DFT results

We ran SCAN on MgZnO$_{2}$ [Cmmm] ((001)-plane biaxial strain: +1%, cell clamped out of plane) and found that its calculated lowest direct band-gap energy E$_{dir}$ is 2.496 eV. In experiments on MgZnO2 (alloy, P63mc), the band gap is 4.5 eV (film).